Calculated properties

- Zr$_{4}$S$_{3}$SeTe$_{4}$ in P3m1: r2SCAN+rVV10 (remark: without LO-TO splitting) highest Γ-point phonon frequency 294 1/cm
- MgCN2 in R-3m, +1% biaxial strain in the (11-20) plane: DFT (r2SCAN) (remark: without LO-TO splitting) highest Γ-point phonon frequency 2160 1/cm
- CsCl$_{2}$ in C2/m: DFT (r2SCAN) (remark: without LO-TO splitting) highest Γ-point phonon frequency 339 1/cm
- CsBrF$_{6}$ (cesium hexafluorobromate(V)) in R$\bar{3}$m: DFT (LDA) (remark: without LO-TO splitting) highest Γ-point phonon frequency 554 1/cm; vs experimental value: CsBrF6 (R-3): highest zone-centre phonon = 562 cm⁻¹ (powder, Raman)
- alpha-stannous selenide in Pnma, +6.75% [010]/[100] shear strain: r2SCAN+rVV10 (remark: without LO-TO splitting) highest Γ-point phonon frequency 195 1/cm
- PbGe$_{9}$ in I$\bar{4}$m2: MACE-MPA-0 (machine-learned potential) (remark: without LO-TO splitting) highest Γ-point phonon frequency 263 1/cm
- ZrTiSe$_{4}$Br$_{4}$ in C2, fixed ZrTiS$_{4}$Br$_{4}$ cell: rVV10 (remark: without LO-TO splitting) highest Γ-point phonon frequency 313 1/cm
- Hf$_{8}$CN in Fm$\bar{3}$m, fixed Ti$_{8}$CN cell: DFT (r2SCAN) (remark: without LO-TO splitting) highest Γ-point phonon frequency 756 1/cm
- Ga$_{2}$AlB$_{3}$N$_{2}$As$_{4}$ in Cm: DFT (r2SCAN) (remark: without LO-TO splitting) highest Γ-point phonon frequency 917 1/cm
- CaZrO$_{3}$ (calcium zirconium trioxide) in R$\bar{3}$: PET-OMat-S (machine-learned potential) (remark: without LO-TO splitting) highest Γ-point phonon frequency 625 1/cm
- VMnRu$_{2}$ in P4/mmm: DFT-PBEsol (remark: without LO-TO splitting) highest Γ-point phonon frequency 278 1/cm
- TiMnCoSn in F$\bar{4}$3m: PET-OMat-S (machine-learned potential) (remark: without LO-TO splitting) highest Γ-point phonon frequency 253 1/cm
- ScLiO$_{2}$ in R$\bar{3}$m: PBEsol+U (remark: without LO-TO splitting) highest Γ-point phonon frequency 820 1/cm
- NbTe$_{2}$Br$_{2}$ in P$\bar{1}$, (001) biaxial strain, ε = +1.5%: rVV10 (remark: without LO-TO splitting) highest Γ-point phonon frequency 246 1/cm
- Sc$_{2}$SnO$_{5}$ in Cmc2$_{1}$: DFT (r2SCAN) (remark: without LO-TO splitting) highest Γ-point phonon frequency 696 1/cm
- BaRuCoAs$_{2}$ in I$\bar{4}$m2: DFT-PBEsol (remark: without LO-TO splitting) highest Γ-point phonon frequency 306 1/cm